Calculations on Ca3PbF8 (space group Cmmm) with GGA-PBE yield a cell parameter a of 7.965 angstrom, a b-axis lattice constant of 11.32 angstrom and a c-axis length of 3.974 angstrom.
Calculations on ScInAl2N4 (space group P3m1) with GGA-PBEsol yield a cell parameter a of 3.308 angstrom and a c-axis length of 10.63 angstrom.
In experiments on Co23B6 (Fm-3m), a = 10.462 Å (single crystal, single-crystal X-ray diffraction). With GGA-PBEsol, we obtain for Co23B6 (space group Fm-3m) a cell parameter a of 10.27 angstrom.
Calculations on tin incorporated on the antimony sublattice (Sn_Sb) in FeSb3 (iron triantimonide) (space group Im-3) (1 in every 24 substituted) with GGA-PBEsol yield a cell parameter a of 9.049 angstrom, an average distance from the dopant site to its 2 nearest neighbors of 2.474 angstrom and a volumetric strain based on volume per atom of 0.221 %.
In the lab, LiBeP (P4/nmm) shows a = 3.617, c = 6.032 Å (anti-PbFCl type) and a density of 1.98 g/cm³ (anti-PbFCl type). With GGA-PBE, we obtain for LiBeP (space group P4/nmm) a cell parameter a of 3.615 angstrom, a c-axis length of 6.018 angstrom, a volumetric mass density of 1.982 g/cc, a mean nearest-neighbor separation of 2.351 angstrom and a mean interatomic distance between lithium and its 9 nearest neighbouring atoms of 2.717 angstrom.
In experiments on Ta2N (P-3m1), a = 3.048, c = 4.918 Å (Mo2C type, pseudohexagonal). Calculations on Ta2N (ditantalum nitride) (space group P-3m1) with GGA-PBEsol yield a cell parameter a of 3.071 angstrom and a c-axis length of 4.841 angstrom.
Calculations on a (110) film of InAs (about 13 Å thick) with GGA-PBEsol yield a cell parameter a of 4.298 angstrom, a b-axis lattice constant of 6.078 angstrom, a mean nearest-neighbor separation of 2.621 angstrom and a geometric thickness (center to center of the outermost atoms) of 11.33 angstrom.
With r2SCAN meta-GGA, we obtain for phosphorus incorporated on the oxygen sublattice (P_O) (site 1 of 3) in MgSc2GeO6 (space group P2_1/c) (1 in every 24 substituted) a cell parameter a of 5.080 angstrom, a b-axis lattice constant of 5.329 angstrom, a c-axis length of 9.282 angstrom, an average distance from the dopant site to its 4 nearest neighbors of 2.397 angstrom and a volumetric strain based on volume per atom of 5.726 %.
With GGA-PBE, we obtain for nitrogen incorporated on the oxygen sublattice (N_O) in cubic strontium zirconate (8.33% N-doped) a cell parameter a of 4.186 angstrom, an average distance from the dopant site to its 2 nearest neighbors of 2.098 angstrom and a volumetric strain based on volume per atom of 0.932 %.
With GGA-PBEsol, we obtain for tantalum incorporated on the hafnium sublattice (Ta_Hf) in ordered Hf0.25Zr0.25Ti0.5N (space group I4/mmm) (1 in every 4 substituted) a cell parameter a of 4.383 angstrom, a c-axis length of 8.751 angstrom, an average distance from the dopant site to its 6 nearest neighbors of 2.171 angstrom and a volumetric strain based on volume per atom of -0.643 %.
Measurements on NaBa3N (P63/mmc) find a = 8.441, c = 6.982 Å (hexagonal antiperovskite). With r2SCAN meta-GGA, we obtain for hexagonal antiperovskite NaBa3N a cell parameter a of 8.519 angstrom and a c-axis length of 6.940 angstrom.
Calculations on ordered AlAs0.5Sb0.5 (space group Pmm2) with GGA-PBEsol yield a cell parameter a of 4.191 angstrom, a b-axis lattice constant of 12.63 angstrom, a c-axis length of 5.887 angstrom, a volumetric mass density of 4.008 g/cc, a mean nearest-neighbor separation of 2.526 angstrom and a mean interatomic distance between arsenic and its 4 nearest neighbouring atoms of 2.495 angstrom.
Calculations on In2GaP3 (space group I-4m2) with GGA-PBEsol yield a cell parameter a of 4.041 angstrom and a c-axis length of 17.29 angstrom.
Calculations on gallium incorporated on the titanium sublattice (Ga_Ti) in anatase (titanium dioxide) (1 in every 10 substituted) with GGA-PBEsol yield a cell parameter a of 3.779 angstrom, a c-axis length of 9.547 angstrom, an average distance from the dopant site to its 6 nearest neighbors of 1.970 angstrom and a volumetric strain based on volume per atom of 0.114 %.
Calculations on NaAg3I4 (space group P-43m) with GGA-PBEsol yield a cell parameter a of 6.601 angstrom, a volumetric mass density of 4.931 g/cc, a mean nearest-neighbor separation of 2.836 angstrom and a mean interatomic distance between sodium and its 4 nearest neighbouring atoms of 3.011 angstrom.
Calculations on magnesium incorporated on the scandium sublattice (Mg_Sc) (site 3 of 3) in ordered Sc0.875Al0.125N (space group Cmmm) (1 in every 14 substituted) with DFT-LDA yield a cell parameter a of 6.210 angstrom, a b-axis lattice constant of 17.57 angstrom, a c-axis length of 3.102 angstrom, an average distance from the dopant site to its 6 nearest neighbors of 2.264 angstrom and a volumetric strain based on volume per atom of -0.243 %.
With GGA-PBE, we obtain for MgCd2S2Se (space group P3m1) a cell parameter a of 4.205 angstrom and a c-axis length of 20.57 angstrom.
With r2SCAN meta-GGA, we obtain for oxygen incorporated on the nitrogen sublattice (O_N) (next to 3 Al and 1 Ga) in ordered In0.2Ga0.4Al0.4N (space group R3m) (6.67% O-doped) a cell parameter a of 3.214 angstrom, a c-axis length of 40.05 angstrom, an average distance from the dopant site to its 4 nearest neighbors of 2.032 angstrom and a volumetric strain based on volume per atom of 1.115 %.
Calculations on PbGe2 (space group P-6m2) with GGA-PBE yield a cell parameter a of 4.362 angstrom, a c-axis length of 21.84 angstrom, a volumetric mass density of 6.505 g/cc, a mean nearest-neighbor separation of 2.600 angstrom and a mean interatomic distance between germanium and its 4 nearest neighbouring atoms of 2.653 angstrom.
In experiments on Nb (Im-3m), a = 3.3 Å (293 K, X-ray diffraction). Calculations on bcc niobium with r2SCAN meta-GGA yield a cell parameter a of 3.305 angstrom.
With GGA-PBEsol, we obtain for CrFe4 (space group C2/m) a cell parameter a of 11.54 angstrom, a b-axis lattice constant of 3.949 angstrom, a c-axis length of 2.413 angstrom, a volumetric mass density of 8.399 g/cc, a mean nearest-neighbor separation of 2.413 angstrom and a β (conventional cell) of 97.93 °.
With DFT-LDA, we obtain for mercury incorporated on the magnesium sublattice (Hg_Mg) (site 2 of 2) in MgS (magnesium sulfide) (space group P6_3mc) (1 in every 16 substituted) a cell parameter a of 3.979 angstrom, a c-axis length of 12.90 angstrom, an average distance from the dopant site to its 4 nearest neighbors of 2.521 angstrom and a volumetric strain based on volume per atom of 0.769 %.
Calculations on ordered Ba0.5Sr0.5Si2 (space group I-4m2) with GGA-PBEsol yield a cell parameter a of 4.497 angstrom and a c-axis length of 13.92 angstrom.
Calculations on arsenic incorporated on the sulfur sublattice (As_S) (next to 4 Y) in KY2CuS4 (space group Cmcm) (1 in every 16 substituted) with GGA-PBEsol yield a cell parameter a of 3.913 angstrom, a b-axis lattice constant of 13.38 angstrom, a c-axis length of 13.54 angstrom, an average distance from the dopant site to its 4 nearest neighbors of 2.830 angstrom and a volumetric strain based on volume per atom of 0.962 %.